{"compound": "CdZnS2", "space_group": "#156", "system": "point defect Hg_Cd (site 2 of 2), 1-in-8 replacement", "method": "DFT (LDA)", "calculated largest spacing between adjacent energy levels near the Fermi level [eV]": 0.976, "calculated energy gap between occupied and unoccupied states [eV]": 0.976}
{"compound": "MgZnO2", "space_group": "R-3m", "method": "DFT-PBE", "calculated largest spacing between adjacent energy levels near the Fermi level [eV]": 2.705, "calculated energy gap between occupied and unoccupied states [eV]": 2.705, "measured": "MgZnO2 (alloy, P63mc): band gap = 4.5 eV (film)"}
{"compound": "WMoS2Se2", "space_group": "#1", "system": "point defect V_S^0 (site 3 of 4), calculated in a cell of 24 atoms", "method": "r²SCAN+D3(BJ)", "calculated largest spacing between adjacent energy levels near the Fermi level [eV]": 0.599, "calculated energy gap between occupied and unoccupied states [eV]": 0.599, "measured": "WMoS2Se2 (alloy, P63/mmc): optical gap = 1.74 eV (nanostructure, UV-Vis absorbance)"}
{"compound": "InGa3Se2S2", "space_group": "#156", "system": "point defect Te_S (next to 3 Ga), 1-in-8 replacement", "method": "HSE06@PBE", "calculated largest spacing between adjacent energy levels near the Fermi level [eV]": 1.623, "calculated energy gap between occupied and unoccupied states [eV]": 1.623}
{"compound": "BiSbSe2Te", "space_group": "R3m", "system": "Cd substituting for Bi, 1 in 7", "method": "PBE+D3(BJ)", "calculated largest spacing between adjacent energy levels near the Fermi level [eV]": 0.594, "calculated energy gap between occupied and unoccupied states [eV]": 0.000, "measured": "undoped BiSbSe2Te (tetradymite solid solution, R-3m): band gap = 0.3 eV (77 K, scanning tunneling spectroscopy)"}
{"compound": "SnGeSi2O8", "space_group": "#1", "method": "DFT (LDA)", "calculated largest spacing between adjacent energy levels near the Fermi level [eV]": 3.118, "calculated energy gap between occupied and unoccupied states [eV]": 3.118}
{"compound": "InGa2N3", "space_group": "#156", "system": "point defect In_Ga^0 (site 4 of 4), calculated in a cell of 36 atoms", "method": "DFT-PBE", "calculated largest spacing between adjacent energy levels near the Fermi level [eV]": 0.497, "calculated energy gap between occupied and unoccupied states [eV]": 0.497}
{"compound": "Zn5S3Se2", "space_group": "#8", "system": "point defect Br_S (site 2 of 3), 1-in-9 replacement", "method": "DFT (LDA)", "calculated largest spacing between adjacent energy levels near the Fermi level [eV]": 1.344, "calculated energy gap between occupied and unoccupied states [eV]": 0.000}
{"compound": "HfSnO4", "space_group": "#65", "system": "point defect Bi_Sn, +3% biaxial strain in the (001) plane ({001} in the parent tetragonal cell), 1/4 doping", "method": "DFT (LDA)", "calculated largest spacing between adjacent energy levels near the Fermi level [eV]": 1.451, "calculated energy gap between occupied and unoccupied states [eV]": 0.000}
{"compound": "Ba3Zr2O7", "space_group": "#139", "method": "DFT-PBE", "calculated largest spacing between adjacent energy levels near the Fermi level [eV]": 3.201, "calculated energy gap between occupied and unoccupied states [eV]": 3.201}
{"compound": "LiC", "space_group": "#71", "system": "point defect Li_i^0, calculated in a cell of 32 atoms", "method": "rSCAN", "calculated largest spacing between adjacent energy levels near the Fermi level [eV]": 3.527, "calculated energy gap between occupied and unoccupied states [eV]": 0.000}
{"compound": "tetragonal HfO2", "system": "point defect V_O^0, calculated in a cell of 24 atoms", "method": "AM05", "calculated largest spacing between adjacent energy levels near the Fermi level [eV]": 2.684, "calculated energy gap between occupied and unoccupied states [eV]": 1.328, "measured": "undoped HfO2 (monoclinic, P21/c): band gap = 5.7 eV"}
{"compound": "cubic perovskite CsCdF3", "space_group": "Pm-3m", "method": "PBE0@PBE", "calculated largest spacing between adjacent energy levels near the Fermi level [eV]": 5.966, "calculated energy gap between occupied and unoccupied states [eV]": 5.966}
{"compound": "cubic perovskite LiSrH3", "method": "DFT-r2SCAN", "calculated largest spacing between adjacent energy levels near the Fermi level [eV]": 2.447, "calculated energy gap between occupied and unoccupied states [eV]": 2.447}
{"compound": "InAlPAs", "space_group": "#25", "system": "point defect S_P, 25% S-doped, -1.5% (001) epitaxial strain ({001} in tetragonal indexing)", "method": "DFT-PBE", "calculated largest spacing between adjacent energy levels near the Fermi level [eV]": 0.378, "calculated energy gap between occupied and unoccupied states [eV]": 0.000}
{"compound": "InGaS2", "space_group": "#187", "system": "point defect V_S^0 (next to 3 In), calculated in a cell of 32 atoms", "method": "HSE06@PBE", "calculated largest spacing between adjacent energy levels near the Fermi level [eV]": 1.101, "calculated energy gap between occupied and unoccupied states [eV]": 1.101}